Computed values

Compound	Space group	Method	Volume [Å³ per atom]	experiment
F6Fr5Rb	C2/m	r2SCAN	28.1	-
Cr2NaO8Pa	I-4m2	r2SCAN	13.1	-
B2O6RbSb	Pmn2_1	r2SCAN	13.3	B2O6RbSb (Cc): volume = 12.67 Å³/atom (293 K, diffraction)
C13H13NO2	P-1	r2SCAN+rVV10	8.6	-
Pd6Au2Zn	C2/m	r2SCAN	15.3	-
KS2U	R-3m	r2SCAN+rVV10	26.5	-
Cs3O8P2Pm	P-3m1	r2SCAN	18.4	-
PdZn2	Cmcm	r2SCAN	13.9	-